Calculated properties

Formula, Symmetry, System, Method, Remark, Result, measured
CoGeTe, #61, "(0 0 1) slab, 11.0 Å film", DFT-HSE06, -, VBM depth below vacuum 5.34 eV, -
cubic Ti2C, -, "neutral missing Ti atom (v_Ti), 24-atom cell", DFT-r2SCAN, -, average outward movement of the atoms coordinating the defect site 0.075 Å; displacement d_max of the most displaced host atom 0.080 Å, -
Fe2GeSi, #123, "(1 1 0) slab, 9.9 Å film", DFT (LDA), doubtful: it includes the strain energy of another functional's geometry, γ_surf 1.78 J/m2, -
USi3, Pm-3m, "(111) surface, 11.5 Å film", HSEsol, -, E_vac − E_F 3.74 eV, -
Cd2Zn2S3Se, #160, "Sb incorporated on the Cd sublattice (Sb_Cd) (site 1 of 2), 1 in 8", AM05, doubtful: it includes the strain energy of another functional's geometry, substitution energy E_sub 2.87 eV, -
PtPd2Te6, #164, "S incorporated on the Te sublattice (S_Te) (site 2 of 3), 1 in 24", DFT-HSE06, -, density of states within about 0.4 eV of the Fermi energy 0.365 states/eV per atom, -
Au8CuGe2, #12, -, HISS, -, density of states within about 0.4 eV of the Fermi energy 0.238 states/eV per atom, -
Ni3Cu7, #12, "(0 1 0) slab, 7.1 Å film", MS-PBEl, doubtful: it includes the strain energy of another functional's geometry, γ_surf 1.91 J/m2, -
In4GaAs5, #82, "neutral missing In atom (v_In), 40-atom cell, from the pure elements", vdW-DF-cx, doubtful: it includes the strain energy of another functional's geometry, ΔE_f 3.02 eV, -
rhombohedral Bi2Te3, R-3m, "Si substituting for Te (6-fold site), 1 in 21", rVV10, -, calculated widest gap in the density of states around E_F 0.318 eV; calculated energy gap between occupied and unoccupied states 0.000 eV, "undoped Bi2Te3 (rhombohedral tetradymite, R-3m): band gap = 0.15 eV (spectroscopy)"
Ba2Au5Ge3, #115, "neutral missing Au atom (v_Au) (site 3 of 4), 30-atom cell", HSE12s, -, density of states within about 0.4 eV of the Fermi energy 0.331 states/eV per atom, -
La2Pt6PdB, #166, -, DFT-r2SCAN, -, density of states within about 0.4 eV of the Fermi energy 0.519 states/eV per atom, -
SrCaZrPbO6, R3, -, DFT-HSE06, -, V/N 13.9 Å3/atom, -
SrAuAs, #109, "(1 1 0) slab, 4.6 Å film", DFT-r2SCAN, -, VBM depth below vacuum 3.53 eV, -
Pb3O4, P42/mbc, "P substituting for Pb (6-fold site), 1 in 12", DFT-PBEsol, -, calculated widest gap in the density of states around E_F 0.323 eV; calculated energy gap between occupied and unoccupied states 0.000 eV, undoped Pb3O4 (P42/mbc): band gap = 2.1 eV (diffuse reflectance spectroscopy)
Rb2K2OBr2, #139, -, DFT-PBEsol, -, calculated widest gap in the density of states around E_F 0.965 eV; calculated energy gap between occupied and unoccupied states 0.965 eV, -
Co4Ni, Immm, -, DFT-r2SCAN, doubtful: it includes the strain energy of another functional's geometry, ΔE_f -0.01 eV per atom, -
Sr2CaInN, #123, "Zr incorporated on the Sr sublattice (Zr_Sr), 1 in 16", vdW-DF2, doubtful: it includes the strain energy of another functional's geometry, substitution energy E_sub -0.78 eV, -
Sr2Pt3ZnGe4, C222, "Sn substituting for Ge (site 3 of 3), 1 in 12", DFT-r2SCAN, -, substitution energy E_sub -0.17 eV, -
LaIrAl3, #107, "Zr incorporated on the La sublattice (Zr_La), 1 in 5", AM05+U, -, density of states within about 0.4 eV of the Fermi energy 0.570 states/eV per atom, -
Ni3Ge, #194, "neutral Ge-on-Ni antisite (Ge_Ni), 24-atom cell, Ni-rich", DFT-HSE06, doubtful: it includes the strain energy of another functional's geometry, ΔE_f 0.94 eV, -
LaZrSbO6, #149, -, DFT-PBEsol, -, calculated widest gap in the density of states around E_F 3.272 eV; calculated energy gap between occupied and unoccupied states 3.272 eV, -
GdFe2B2, #139, "(1 0 0) slab, 3.6 Å film", PBEsol+SOC, -, E_vac − E_F 3.08 eV, -
IrCo, #160, -, SevenNet-l3i5 (machine-learned potential), not the ground state, ΔE_f 0.04 eV per atom, -
MnFe2Ni3, #38, "(0 1 0) slab, 5.2 Å film", HISS, -, magnetic moment 2.19 μB per atom, -
Ca2MgCu4Si3, #115, "Sb incorporated on the Si sublattice (Sb_Si) (4-fold site), 1 in 12", PET-MAD-S 1.6 (machine-learned potential), -, substitution energy E_sub -0.48 eV, -
La2IrAg, #166, "(10-10) slab, 12.1 Å film", optB88-vdW, doubtful: it includes the strain energy of another functional's geometry, γ_surf 1.15 J/m2, -
TaNb2Si2Ge4, #1, -, DFT-r2SCAN, -, calculated VBM–CBM gap 0.00 eV, -
HfPtS4, P-3m1, "neutral S vacancy (next to 3 Hf), 24-atom cell", r2SCAN+D3(BJ), -, average outward movement of the atoms coordinating the defect site 0.054 Å; displacement d_max of the most displaced host atom 0.054 Å, -
Y2SiSe, #166, "(11-20) slab, 12.1 Å film", DFT-r2SCAN, -, ⟨d_NN⟩ 2.823 Å; z_max − z_min of the slab's atomic positions 10.50 Å; minimum distance between any two atoms 2.727 Å, -
Mg8Bi, #139, "(1 0 0) slab, 9.7 Å film", optB86b-vdW, -, calculated VBM–CBM gap 0.00 eV, -
SrMgPt2Sn, #119, "(1 0 0) slab, 6.5 Å film", PET-MAD-S 1.6 (machine-learned potential), -, γ_surf 1.06 J/m2, -